Sc3Ir3Co3AlIn2 (Imm2) / PBEsol / average DOS within approximately ±0.4 eV of the Fermi level: 0.421 states/eV per atom / shear modulus (VRH average): 82.65 GPa / isotropic Young's modulus in the Voigt–Reuss–Hill (VRH) scheme: 214.2 GPa / highest Γ-point phonon frequency of the simulation cell: 321.2 cm^-1 / excess enthalpy over a mechanical mixture of F4̄3m ScIrCoAl and F4̄3m ScIrCoIn: -0.687 meV per atom / Poisson's ratio (Voigt–Reuss–Hill average): 0.296
CaCo2P2 (I4/mmm) / r2SCAN / volume per atom: 14.0 Å³/atom
RuCrZrTa (P4mm) / HSE06 / volume per atom: 16.3 Å³/atom
GaZn₃N₄ (P4̄3m) / MS2 / average DOS within approximately ±0.4 eV of the Fermi level: 0.584 states/eV per atom
PbNaSb (P6₃mc) / r2SCAN / ρ: 5.982 g/cm3 / mean nearest-neighbour distance: 3.076 angstrom / lattice constant a: 4.583 angstrom / length of lattice vector c: 10.74 angstrom / ⟨d⟩ from the Na site to its 7 NNs: 3.337 angstrom
Mo (Im-3m), +3% uniaxial strain along [001], other dimensions held / r2SCAN / phonon-limited in-plane resistivity ρab at room temperature: 6.220 micro-ohm cm / c-axis ρe-ph at room temperature: 6.326 micro-ohm cm / λe-ph: 0.448 / mean free path of electrons at room temperature: 12.01 nm; vs experiment: unstrained Mo (Im-3m): resistivity 5.2 μΩ cm (bulk), electron–phonon coupling constant 0.41 (by McMillan's formula, inverted McMillan formula from Tc and the Debye temperature); unstrained Mo (bcc, Im-3m): resistivity 5.2 μΩ cm (273 K)
AlSnY₂C (P4/mmm) / PET-OMat-S (machine-learned potential) / shear modulus (VRH average): 42.00 GPa / isotropic Young's modulus in the Voigt–Reuss–Hill (VRH) scheme: 108.0 GPa / elastic stiffness c11: 156.4 GPa / elastic stiffness c12: 27.14 GPa / elastic stiffness c13: 66.06 GPa / elastic stiffness c33: 126.7 GPa
MnCr₂Ti (F4̄3m) / PBEsol+SOC / average DOS within approximately ±0.2 eV of the Fermi level: 0.681 states/eV per atom